Calculated properties

## Na2Ta2O5F2 (I4_1md)
DFT (r2SCAN) results
volume: 13.1 Å³/atom

## Ba3Y(PO4)3 (R3c)
DFT (r2SCAN) results
volume: 15.7 Å³/atom

## RbAuO (I4/mmm)
DFT (r2SCAN) results
theoretical band gap: 1.79 eV

## orthorhombic SrF2
hybrid DFT (HSE06) results
theoretical least direct gap: 9.42 eV

## CdSnF4 (Aem2)
r²SCAN+rVV10 results
theoretical least direct gap: 3.87 eV

## Sr2P2Se6 (P2_1/c)
r²SCAN with independent particles and HSE06's gap results
electronic permittivity by independent particles: 5.78
Abbe number: 12.4
spread of the onset of absorption between polarisations: 0.13 eV
absorption coefficient at 589 nm: 0.00 per μm

## Ta2B3Se (P-3m1)
DFT (r2SCAN) results
spin polarisation of the current, negative for the minority spin: 0.0 %
lowest plasma frequency of any direction: 1.21 eV
highest plasma frequency of any direction: 4.68 eV
resistivity times mean free path: 17.4 10⁻¹⁶ Ω m²
resistivity times mean free path, along the best axis: 12.2 10⁻¹⁶ Ω m²
resistivity times mean free path, along the worst axis: 115.9 10⁻¹⁶ Ω m²

## LiNbWO6 (R3)
hybrid DFT (HSE06) results
electronic permittivity: 4.66
lowest optical vibration at Γ: 123 cm⁻¹
highest vibration at Γ, with the longitudinal shift: 1007 cm⁻¹

## Rb2HgTe2 (C2/m)
GW (G₀W₀@r²SCAN) results
theoretical band gap: 3.29 eV

## PbNi2I3Cl3 (P3)
r²SCAN+rVV10 results
net moment: 0.00 μB/atom

## Ti4O7 (C2/m)
r²SCAN+rVV10 results
least plasma energy over polarisations: 0.82 eV
share of sunlight that a flat surface absorbs: 66 %
plasmonic quality −ε1/ε2 at 633 nm: 0.00
reflectance at 633 nm: 32 %
contrast of the reflectance between polarisations at 633 nm: 27 points
transmittance of daylight through a film 10 nm thick: 77 %

## Ga2TeSe2 (Cc)
DFT (r2SCAN) results
volume: 27.8 Å³/atom
observed: Ga2TeSe2 (I41md): volume = 28.26 Å³/atom (diffraction)